First-principles data

Within LC-ωPBE, Sr2ZnPAs (Cmc21) is found to have a calculated VBM–CBM gap of 5.82 eV. ZnTa<sub>4</sub>In<sub>5</sub> intermetallic (P4/mmm) was studied in vdW-DF3-opt2, where its formation enthalpy equals 0.25 eV/atom. Within r²SCAN+rVV10, AuPd<sub>4</sub>In intermetallic (Cmmm) is found to have a formation enthalpy of -0.34 eV/atom. Within HSE03, Rn (Fm-3m) is found to have an electron effective mass m* of 0.37 mₑ. Sc2RuAu (P42/mmc) was studied in PET-OMAD-S (machine-learned potential), where its formation enthalpy equals -0.72 eV/atom. Fe<sub>5</sub>PtCoNi<sub>3</sub> intermetallic (P4mm) was studied in PET-OMat-S (machine-learned potential), where its V/N equals 11.6 A^3/atom. Within DFT (r2SCAN), In<sub>4</sub>AlNSb<sub>4</sub> (R3m) is found to have a N(E) within ~0.2 eV of E<sub>F</sub> of 0.126 states/eV per atom. ZnPb<sub>4</sub>SeTe<sub>4</sub> (Imm2) was studied in hybrid DFT (HSE06), where its calculated VBM–CBM gap equals 0.76 eV. Zr3O (P6322) (+1.5% biaxial strain in the (11-20) plane) was studied in DFT (r2SCAN), where its c equals 5.275 Å, its volumetric mass density equals 6.598 g/cm^3, its avg. NN distance r<sub>NN</sub> equals 2.268 Å, its shortest bond length from Zr to its first coordination sphere equals 2.258 Å, its first-shell Zr bond distance (max.) equals 2.297 Å and its (11-20) out-of-plane strain equals -1.577 %. Measurements on Zr3O (P6322) find a = 5.617, c = 5.185 Å (powder, doped, neutron diffraction). Within DFT (r2SCAN), 2H-Ge is found to have a volumetric mass density of 5.286 g/cm^3, an avg. NN distance r<sub>NN</sub> of 2.452 Å, a lattice constant a of 3.995 Å, a c of 6.601 Å and an average nearest-neighbor distance at the 4-coordinate Ge site of 2.456 Å. Experimentally, Ge (P63/mmc) has a = 3.986, c = 6.577 Å (nanostructure, synchrotron X-ray diffraction). Experimentally, Ge (α, Fd-3m) has a density of 5.32 g/cm³. the calcium titanium oxide Ca<sub>2</sub>Ti<sub>2</sub>O<sub>5</sub> (P4/mmm) was studied in SevenNet-l3i5 (machine-learned potential), where its frequency of the lowest Γ-point optical mode (negative values denote imaginary frequencies) equals -71.84 cm^-1. CaSe2 (C2/c) was studied in r²SCAN-L, where its formation enthalpy equals -1.37 eV/atom.